Simulation summary

Ga₃SiCN₃ [No. 6], point defect Cr_Ga | r2SCAN, against HSE06's band edges | defect's donor level, below the conduction-band bottom 1.85 eV | defect's acceptor level, above the valence-band top 3.03 eV | defect's deepest level, from the nearer band edge 1.85 eV
Ag₁₆Ta₁₅TcO₄₈ [No. 1] | DFT-r2SCAN | bulk modulus 185 GPa
CaGa₂ [No. 194] | the RPA on formation and cohesion (on r2SCAN's orbitals) | formation energy by the RPA -0.52 eV per atom | cohesive energy by the RPA 2.85 eV per atom [observed: formation enthalpy -116 kJ/mol (give or take 0.05, at 298 K, by liquid-gallium solution calorimetry)]
Ga₂Ti₅N₃ [No. 166], dilute Si impurity | DFT-r2SCAN | heat of solution of Si -0.71 eV | heat of solution of Si at saturation 0.30 eV | change of volume by one atom of Si -3.2 Å³
RuGa₃₁Sb₂₄As₈ [No. 8] | r2SCAN+rVV10 | bulk modulus 60 GPa
Ac₃Cd₂In₃ [No. 63] | DFT-r2SCAN | mean energy of a set of vacancies 1.28 eV
PtCuAl₄ [No. 123] | DFT-r2SCAN | net magnetic moment 0.00 μB per atom
In3GaN4 [P63mc] | DFT-r2SCAN | volume 14.4 Å³ per atom
Zr₂SiAsPo₂ [No. 115], (001) face | DFT-r2SCAN | work function 4.26 eV
Mg3NiGa3 [C2/m], (20-1) surface | RPBE | adsorption energy of H by RPBE 0.05 eV | adsorption energy of S by RPBE -1.68 eV | adsorption energy of H less that of S by RPBE 1.73 eV
Nb₂CAs MAX phase [No. 194] | DFT-r2SCAN | net magnetic moment 0.00 μB per atom
AlVW₂O₈ [No. 13] | r2SCAN+U | shear modulus 105 GPa | Young's modulus 272 GPa
Hg₂ZnS₃ [No. 36] | G0W0 from r2SCAN (with r2SCAN's spin-orbit coupling added) | computed least direct gap by G0W0 with spin-orbit coupling 1.25 eV | computed excess of the least direct gap over the band gap by G0W0 with spin-orbit coupling 0.00 eV
AlTi₄N₃ [No. 194] | DFT-PBEsol | formation energy -1.63 eV per atom
wurtzite-derived Mg₂SbN₃ [No. 36] | DFT-r2SCAN | formation energy -0.53 eV per atom
cinnabar-type mercury selenide | DFT-r2SCAN | net magnetic moment 0.00 μB per atom
lanthanum cuprate [No. 64], (010) face | RPBE | adsorption energy of whole H2 in RPBE -0.12 eV
YCuTe₂ [No. 10] | DFT-r2SCAN | net magnetic moment 0.00 μB per atom
Y₅Te₇ [No. 12] | r2SCAN+rVV10 | formation energy -1.65 eV per atom
ScInS3 [Cmc21] | r2SCAN+rVV10 | bulk modulus 40 GPa
TaNbW [Fmm2], dilute Ti solute | DFT-r2SCAN | heat of solution of Ti 0.03 eV | heat of solution of Ti at saturation 0.03 eV | change of volume by one atom of Ti 1.5 Å³
potassium lanthanum tungstate [No. 12] | DFT-HSE06 | computed least direct gap 5.26 eV
c-hafnium(IV) nitride | r2SCANh | computed band gap 1.96 eV [observed: band gap 2.05 eV (soft X-ray absorption and emission spectroscopy)]
Rh₅Ga₆ [No. 71], (123) face | DFT-r2SCAN | work function 4.82 eV